Simulation summary

* diamond cubic Si [Fd-3m]: BEEF-vdW calculated band gap 0.80 eV; vs experiment: band gap 1.12 eV (diamond cubic, 300 K, absorptance spectroscopy with Tauc analysis)